With r2SCAN, we obtain for hafnium oxide (Hf2O) in P-3m1, trigonal a line resistivity at 8 nm linewidth and 300 K (square cross-section, r2SCAN) of 25.5 μΩ-cm.
Calculations on rubidium lithium aluminum fluoride (Rb2LiAlF6) in Pmm2, orthorhombic with r2SCAN yield an atomic volume of 13.7 Å^3/atom.
With r2SCAN, we obtain for silver cadmium vanadium oxide (AgCdVO4) in Cmcm, orthorhombic an atomic volume of 14.2 Å^3/atom. Measurements on AgCdVO4 (Pnma) find a volume of 13.29 Å³/atom (diffraction).
With r2SCANh, we obtain for NbRhP in Pnma a calculated energy band gap of 0.00 eV. In experiments on NbRhP (Pnma), the band gap is 0 eV (C37 (Co2Si type), a metal, no gap).
Calculations on CaMgTl2 in Fm-3m with PBEsol yield a ρ_calc of 7.75 g/cc and an electronic DOS g(EF) of 0.25 per eV per atom.
Calculations on Na3CoH6 in R-3 with r2SCAN yield a clamped-ion dielectric permittivity ε(∞) of 3.32, a minimum optical phonon frequency at q = 0 of 53 cm⁻¹ and a highest phonon frequency at Γ with the non-analytical term correction of 1971 cm⁻¹.
Calculations on hafnium molybdenum antimonide (HfMoSb4) in Cm, monoclinic with r2SCAN+rVV10 yield an E_form of -0.26 eV/atom.
Calculations on cesium rubidium silver antimonide (CsRb2Ag3Sb2) in R3m, rhombohedral (element: Rb) with r2SCAN, harmonic yield a single-axis r.m.s. atomic displacement √⟨u²⟩ of Rb at T = 298 K (r2SCAN meta-GGA) of 0.234 Å.
Calculations on rubidium sodium lithium telluride (Rb2Na2Li2Te5) in Imm2, orthorhombic with r2SCAN yield an atomic volume of 32.9 Å^3/atom.
Calculations on yttrium gold oxide (YAuO2) in R-3m, rhombohedral with DD-r2SCANH with spin-orbit coupling yield a difference between the lowest direct and fundamental band gaps (E_dir − Eg) in DD-r2SCANH of 0.00 eV.
With r2SCAN+rVV10, we obtain for K2PbH2S3 in P1 a ρ_calc of 3.38 g/cc, a decomposition energy (negative if stable) of 36 meV/atom and a cohesive energy per atom of 3.18 eV/atom.
Calculations on KHoTi2O6 in Pm (no spin) with r2SCAN yield an atomic volume of 11.4 Å^3/atom.
With r2SCAN, we obtain for Zr4CN3 in P4/mmm, tetragonal (without spin polarization) a ρ_calc of 7.06 g/cc, a cohesive energy per atom of 7.32 eV/atom and an electronic DOS g(EF) of 0.297 per eV per atom.
Calculations on cesium calcium indium chloride (Cs6Ca5In4Cl20) in P1, triclinic with r2SCAN+rVV10 yield a total magnetic moment per atom of 0.00 Bohr magnetons per atom.
Calculations on Hf4C3N in Pm-3m with r2SCAN yield an E_form of -1.35 eV/atom.
Calculations on SrNi3S4 in I-42m with PBEsol yield an E_form of -0.74 eV/atom.
Calculations on huntite-type holmium aluminium borate with r2SCAN yield an atomic volume of 8.9 Å^3/atom. In experiments on it, the volume is 9.00 Å³/atom (100 K, diffraction).
Calculations on Th2ReTc2Al intermetallic in Cmcm, orthorhombic with r2SCAN yield a logarithmic average phonon frequency ω_log in r2SCAN of 12.3 meV, a r2SCAN London penetration depth λL in the clean limit of 77 nm, a superconducting coherence length in the clean limit of 57 nm, a relative width of the superconducting gap distribution on the Fermi surface (r2SCAN functional) of 42 % and a twice the first moment of the Eliashberg function α²F(ω) in r2SCAN of 173 meV².
Calculations on NaCd2 in P6/mmm with r2SCAN yield a total magnetic moment per atom of 0.00 Bohr magnetons per atom.
With r2SCAN, we obtain for NaCaAs in P4/nmm (remark: without LO-TO splitting) a highest optical phonon frequency at Γ of 238 cm⁻¹.
Calculations on sodium thallium selenide (NaTlSe) in P4/nmm, tetragonal with r2SCAN, of the electrons alone, at long wavelengths yield a RI of 2.722 and a birefringence magnitude of 0.139.
Calculations on RbKCl2F2 in I4mm, tetragonal with r2SCAN yield an E_form of -2.00 eV/atom.
Calculations on beta-tantalum heminitride with r2SCAN yield a solar absorptivity of a planar surface of 47 % and a T_vis (20 nm film) of 8 %.
With HSE06, we obtain for KNaTeO3 in P-3, trigonal a calculated smallest direct band-gap energy Eg,dir of 4.75 eV.
Calculations on rock-salt cadmium monosulfide with r2SCAN yield an effective mass of electrons of 0.24 mₑ. In the lab, CdS (P63mc) shows an electron mass of 0.204 m_e.
With r2SCAN+rVV10, we obtain for Sc2CoCu intermetallic in P4/mmm, tetragonal (remark: the magnetic order is undecided) a total magnetic moment per atom of 0.00 Bohr magnetons per atom.
With r2SCAN, we obtain for RbSbP2S6 in P2_1, monoclinic a clamped-ion dielectric permittivity ε(∞) of 5.57.
With r2SCAN, we obtain for SrCa3Pt in I4mm an atomic volume of 38.2 Å^3/atom.
With AMSET (r2SCAN's bands fitted to HSE06's, with spin-orbit coupling), we obtain for KNa2BN2 in I4/mmm, tetragonal a hole mobility at 300 K (AMSET) of 1 cm²/Vs, an AMSET power factor S²σ at optimal hole doping at 300 K of 18.7 μW/(cm K²), a S (AMSET, p = 10¹⁹ cm⁻³, T = 300 K) of 517 μV/K, a p-type conductivity at p = 10¹⁹ cm⁻³ and 300 K (AMSET) of 3 S/cm, a peak p-type ZT at 300 K with an assumed lattice thermal conductivity of 0.41 and a hole mobility μh at 300 K along the second-highest-mobility axis (AMSET) of 1 cm²/Vs.
With G0W0 with spin-orbit coupling, we obtain for potassium zinc phosphide (K4ZnP2) in R-3m, rhombohedral a calculated energy band gap of 2.19 eV.
Calculations on gadolinium uranium oxide (Gd2UO6) in Immm, orthorhombic with r2SCAN yield an E_form of -3.67 eV/atom.
With r2SCAN, we obtain for Ca2PdIn intermetallic in P4/mmm, tetragonal an E_form of -0.60 eV/atom.